DFT results

HSE06 hybrid DFT gives half-Heusler HfNiSn (+1.2% biaxial strain in the (001) plane) a calculated band gap of 0.40 eV. As measured, HfNiSn (half-Heusler, F-43m) has a band gap of 0.22 eV (approximate, undoped).
LDA (VWN) predicts that the calcium magnesium germanide CaMgGe (space group No. 216) has a calculated band gap of 0.71 eV.
r2SCAN+D3(BJ) gives c-BP a calculated band gap of 1.40 eV. As measured, it has a band gap of 2.0 eV (adamantine, 300 K).
DFT (PBE) gives zinc-blende SiGe (-1% biaxial strain in the (001) plane) a calculated band gap of 0.50 eV. Experimentally, Si0.5Ge0.5 (alloy, amorphous) has an optical gap of 1.43 eV (film, hydrogenated a-Si,Ge:H, about 50 at.% Ge, magnetron sputtered, Tauc plot).
r2SCAN meta-GGA gives SrCu2Si2 (space group I4/mmm) a calculated band gap of 0.00 eV.
DFT-LDA gives WMoCV (space group No. 156) a calculated band gap of 0.00 eV.
GW (G₀W₀@PBE) predicts that 3C-SiC (space group F-43m) (+1% uniaxial strain along [110]) has a calculated band gap of 2.13 eV. Experimentally, unstrained SiC (3C, F-43m) has a band gap of 2.2 eV (298 K).
r2SCAN meta-GGA predicts that zinc-blende ZnS (at 1.5 GPa) has a calculated band gap of 2.81 eV. In the lab, ZnS (β, zincblende, F-43m) at ambient pressure shows a band gap of 3.84 eV.
GW (G₀W₀@PBE) predicts that rock-salt CaS (space group No. 225) (at 4 GPa) has a calculated band gap of 3.91 eV. In experiments on CaS (Fm-3m) at ambient pressure, the band gap is 4.43 eV.
DFT-LDA predicts that Al2BP3 (space group No. 156) (-0.8% biaxial strain in the (0001) plane) has a calculated band gap of 0.73 eV.
HSE06@PBE predicts that cubic Rb2Se (+1.5% biaxial strain in the (001) plane) has a calculated band gap of 2.59 eV.
HSE06@PBE gives rock-salt SrO a calculated band gap of 5.02 eV. Measurements on SrO (Fm-3m) find a band gap of 5.7 eV.
r2SCAN meta-GGA predicts that the Mo-Ni compound Mo3Ni (space group No. 221) has a calculated band gap of 0.00 eV.
DFT (PBEsol) predicts that the lithium scandium sulfide LiScS2 (space group No. 166) (+1.5% uniaxial strain along [1-100]) has a calculated band gap of 1.33 eV.
optB88-vdW predicts that otavite (CdCO3) (+1.5% uniaxial strain along [0001]) has a calculated band gap of 2.75 eV.
r2SCAN meta-GGA predicts that B1 RbCl has a calculated band gap of 5.59 eV. In experiments on RbCl (Fm-3m), the band gap is 8.5 eV (NaCl structure).
DFT (PBE) gives the indium aluminum antimonide InAl2Sb3 (space group No. 119) a calculated band gap of 0.61 eV.
B3LYP predicts that the scandium silver selenide ScAgSe2 (space group No. 164) has a calculated band gap of 1.69 eV.
r2SCAN meta-GGA gives rhombohedral LaAlO3 (space group R-3c) (at 3 GPa) a calculated band gap of 4.55 eV. In the lab, LaAlO3 (perovskite, R-3c) at ambient pressure shows a band gap of 5.6 eV.
HSE06@PBE predicts that GaAlAs2 (space group P-4m2) (on the lattice of GaAlP2) has a calculated band gap of 1.87 eV.
HSE06@PBE gives gahnite (ZnAl2O4) (+1.6% uniaxial strain along [001]) a calculated band gap of 5.90 eV.
r2SCAN+SOC gives the Ir-Al compound IrAl3 (space group No. 194) (-3% biaxial strain in the (0001) plane) a calculated band gap of 0.00 eV.
GW (G₀W₀@PBE) gives the indium gallium nitride InGaN2 (space group No. 156) (on the lattice of InAlN2) a calculated band gap of 1.15 eV. Experimentally, In0.5Ga0.5N (alloy, wurtzite, P63mc) has a band gap of 1.75 eV (film, 295 K, optical absorption).
HSEsol gives rock-salt CaTe (space group No. 225) a calculated band gap of 2.17 eV. Measurements on it find an optical gap of 4.1 eV.
optB86b-vdW predicts that the tantalum tungsten molybdenum phosphide TaWMoP3 (space group No. 156) has a calculated band gap of 0.00 eV.
HSE06+D3(BJ) predicts that wurtzite InN (space group No. 186) (+3.6% biaxial strain in the (0001) plane) (remark: doubtful: the step to a band edge, which was taken from another method's bands, may not hold here) has a calculated band gap of 0.45 eV. As measured, unstrained InN (P63mc) has a band gap of 0.7 eV (photoluminescence).
HSE06@PBE predicts that chalcopyrite AgGaTe2 has a calculated band gap of 1.11 eV. Experiment gives it a band gap of 1.32 eV (chalcopyrite, direct).
DFT (PBE) predicts that β′-ZnCu has a calculated band gap of 0.00 eV. Experiment gives ZnCu (Pm-3m) a band gap of 0 eV (metallic, no gap).
r2SCAN meta-GGA gives NbSiAs (space group No. 129) (-3.6% biaxial strain in the (001) plane) a calculated band gap of 0.00 eV. In the lab, unstrained NbSiAs (P4/nmm) shows a band gap of 0 eV (a metal, no gap).
DFT (PBE) gives β-NiGa a calculated band gap of 0.00 eV.
DFT (PBEsol) gives CsCl-type CsBr (space group No. 221) (at 4 GPa) a calculated band gap of 4.40 eV. As measured, CsBr (CsCl type, Pm-3m) at ambient pressure has a band gap of 7.3 eV (mostly low-temperature values).
DFT (PBEsol) gives MgGeP2 (space group I-42d) a calculated band gap of 1.29 eV. Experimentally, MgGeP2 (sphalerite, F-43m) has a band gap of 2.0 eV.